Simulation summary

As measured, Mo0.5W0.5Se2 (monolayer, P63/mmc) has an optical gap of 1.57 eV (monolayer, 300 K, photoluminescence).
Q: What does HSEsol give for a neutral lithium interstitial defect in WMoSe4 in P-6m2 (24 atoms per supercell)?
A: The calculated max. energy gap near E_F is 0.893 eV, the calculated energy separation between the highest filled and lowest empty states is 0.000 eV and the largest on-site spin moment is 0.428 Bohr magnetons.

Experiment gives Mg0.5Zn0.5O (alloy) a band gap of 4.5 eV (film, metastable solid solution).
Q: What does optB88-vdW give for MgZnO2 in P-4m2?
A: The calculated max. energy gap near E_F is 2.267 eV and the calculated energy separation between the highest filled and lowest empty states is 2.267 eV.